DFT results

| formula | space group | system | functional | remark | result | experiment |
|---|---|---|---|---|---|---|
| (01-12) CuScSe2 surface | P3m1 | - | HSE06, with the vacuum from r2SCAN+rVV10 | - | E_vac − E_VBM (HSE06) 5.38 eV; HSE06 electron affinity of the most stable surface 3.86 eV | - |
| barium carbodiimide (BaCN2) | R-3m | - | DFT-HSE06 | - | theoretical band gap Eg 4.0 eV | - |
| zirconium nitride fluoride (ZrNF) | P-421m | - | HSE06+D3 | - | ΔHf -2.7 eV atom⁻¹ | - |
| Ba3Ta6Si4O26 | P-62m | - | DFT-r2SCAN | - | net magnetization 0.0 μB/atom | - |
| half-Heusler LuNiSb | - | - | r2SCAN+rVV10 | - | cell volume per atom 20 Å3/atom | volume 20.04 Å³/atom (diffraction) |
| NV⁻ center in diamond with 1.1% ¹³C under (−1.8, −1.8, −1.8)% strain | - | - | PBE (216 sites) and PyCCE | - | C-13 Fermi contact constant AFC at C1 130 MHz; number of nuclear spins usable as memories per center 0.376; T2* 1.42 µs; Hahn-echo coherence time T2 0.854 ms | - |
| Zr3Ga2 | P4/mbm | - | DFT-r2SCAN | - | ΔHf -0.6 eV atom⁻¹ | - |
| RbPd2P2 | I4/mmm | - | DFT-PBE | - | theoretical band gap Eg 0.0 eV | - |
| Ba2SiSe4 | P21/m | - | r2SCAN+rVV10 | - | cell volume per atom 30 Å3/atom | - |
| Y5Ni2In | I4/mcm | - | DFT-r2SCAN | - | cell volume per atom 25 Å3/atom | - |
| Sr3Ti2Ta2O12 | R32 | - | DFT-r2SCAN | - | volumetric mass density 6.24 g/cm³; decomposition energy (negative if stable) 32 meV atom⁻¹; E_coh per atom 6.75 eV atom⁻¹ | - |
| antifluorite diberyllium boride | Fm-3m | - | DFT-r2SCAN | - | theoretical band gap Eg 0.0 eV | - |
| PbCuI3 | P63mc | - | r2SCAN+rVV10 | - | volumetric mass density 6.07 g/cm³; E_coh per atom 2.78 eV atom⁻¹ | - |
| Ge:Ga ([Ga] = 10^19 cm⁻³) grown at 900 °C | - | - | r2SCAN | an upper limit | log10(compensating charge concentration [cm^-3]) 12 | - |
| Li8HgCd3Cl16 | Pmmm | - | G0W0 from r2SCAN | - | theoretical Eg^QP (G₀W₀) 5.38 eV | - |
| YZr2Po3Te3 | P-31m | (0001) surface | r2SCAN+rVV10 | - | E_vac − EF 5.5 eV | - |